Computed values

TlCdCl3 (No. 62) by hybrid DFT (HSE06) → theoretical lowest direct bandgap 4.38 eV
TlBaO2I (No. 63) by hybrid DFT (HSE06) → theoretical lowest direct bandgap 2.43 eV, density 6.16 g/cc
CsLa2Br5 (I4/mcm) by hybrid DFT (HSE06) → theoretical lowest direct bandgap 0.81 eV
LaWN3 (No. 161) by DFT (PBE) → theoretical lowest direct bandgap 1.43 eV; vs experiment: smallest direct gap 2.2 eV (powder)
NaMnP (Pnma) by r²SCAN+rVV10 → theoretical lowest direct bandgap 1.57 eV
PaOF3 (No. 9) by hybrid DFT (HSE06) → theoretical lowest direct bandgap 5.04 eV
TlNbO4 (No. 13) by hybrid DFT (HSE06) → theoretical lowest direct bandgap 3.68 eV
Pr2BeMnO6 (R-3) by DFT (r2SCAN) (remark: 4f levels left out) → theoretical lowest direct bandgap 2.71 eV
Zr3Ir3Bi2Sb (No. 44) by hybrid DFT (HSE06) → theoretical lowest direct bandgap 1.46 eV
wurtzite AlAs (P63mc) by hybrid DFT (HSE06) → theoretical lowest direct bandgap 2.56 eV; vs experiment: AlAs (phase not stated): smallest direct gap 3.05 eV (4 K)
Cs2Ba3GeCl4 (No. 71) by HSEsol → theoretical lowest direct bandgap 0.45 eV, density 3.95 g/cc, formation energy with respect to competing phases 29 meV per atom
Cs3AcF6 (No. 148) by hybrid DFT (HSE06) → theoretical lowest direct bandgap 7.34 eV